{"compound": "Br3CdRb", "space_group": "P63mc, #186", "method": "HSE06@PBE", "computed band gap [eV]": 3.85}
{"compound": "Sn3GeSi2N8", "space_group": "Pm", "method": "HSE06@PBE", "computed band gap [eV]": 2.46}
{"compound": "AuCo2Li3O6", "space_group": "C2/m, #12", "method": "WC", "computed band gap [eV]": 0.00}
{"compound": "glaserite-type K3NaSe2O8", "space_group": "P-3m1", "system": "-3% uniaxial strain along [1-100]", "method": "HSE06@PBE", "computed band gap [eV]": 5.97}
{"compound": "B3 BeSe", "system": "-3.6% strain applied along the [111] axis", "method": "PBE+D3(BJ)", "computed band gap [eV]": 2.25, "measured": "unstrained BeSe (adamantine, F-43m): band gap 4.3 eV (300 K)"}
{"compound": "Ga7BP8", "space_group": "Pm", "method": "HSE06@PBE", "computed band gap [eV]": 1.77}
{"compound": "MgO2Zn", "space_group": "P3m1, #156", "system": "P3m1 ordered phase, 33% dissimilar pairs", "method": "DFT (LDA)", "computed band gap [eV]": 1.43, "measured": "MgO2Zn (alloy, P63mc): band gap 4.5 eV (film)"}
{"compound": "Cd2STe", "space_group": "P3m1, #156", "system": "+3% (0001) biaxial strain", "method": "B3LYP", "computed band gap [eV]": 1.18}
{"compound": "Ge9Pb", "space_group": "R3m, #160", "method": "DFT-r2SCAN", "computed band gap [eV]": 0.00}
{"compound": "Mo3S8W", "space_group": "Pmm2, #25", "system": "-2.4% (010) biaxial strain", "method": "HSE06@PBE", "computed band gap [eV]": 1.34}
{"compound": "InN4Y3", "space_group": "I4/mmm, #139", "method": "DFT (LDA)", "computed band gap [eV]": 0.75}
{"compound": "MoSi6W2", "space_group": "C2/m, #12", "method": "DFT-r2SCAN", "computed band gap [eV]": 0.00}